Tl2Y2S3O [Pm], +1% biaxial strain in the (001) plane / PET-MAD-S 1.6 (machine-learned potential) / volume per atom 25.0 A^3/atom
Zn2STe [P-4m2], -2.25% biaxial strain in the (110) plane / rev-vdW-DF2 / volume per atom 24.1 A^3/atom
Pb2TiBiO6 [Fm-3m, No. 225], P = 4 GPa / r²SCAN / volume per atom 13.8 A^3/atom
rhombohedral antimony [R-3m, No. 166], under biaxial strain of -1% in the (0001) plane / revPBE+D3(BJ) / volume per atom 28.7 A^3/atom; vs experiment: unstrained Sb (R-3m): volume = 29.96 Å³/atom (4 K, diffraction)
pyrochlore Y2Hf2O7 [Fd-3m], +1% uniaxial strain along [001] / PBE / volume per atom 13.3 A^3/atom
Al3InN4 [P-43m], at 1.5 GPa / PBE / volume per atom 11.7 A^3/atom
8H-zinc sulfide, under biaxial strain of +1% in the (0001) plane / Stillinger-Weber (force field) / volume per atom 19.9 A^3/atom; vs experiment: unstrained ZnS (8-layer polytype, P63mc): volume = 19.71 Å³/atom (diffraction)
Pb2SnNb3O9 [P-3m1, No. 164] / PBE / volume per atom 13.6 A^3/atom
Sr2ZrPbO6 [I4/m, No. 87] / PBE / volume per atom 15.0 A^3/atom
Nd3Pr2Mn19B6 [P6/mmm, No. 191] / PBE / volume per atom 13.8 A^3/atom
PbSiO4 [I-4m2, No. 119] / PET-MAD-S 1.6+D3(BJ) (machine-learned potential) / volume per atom 12.0 A^3/atom
V3Cr12Ni8B6 [Fm-3m] / PBE / volume per atom 10.4 A^3/atom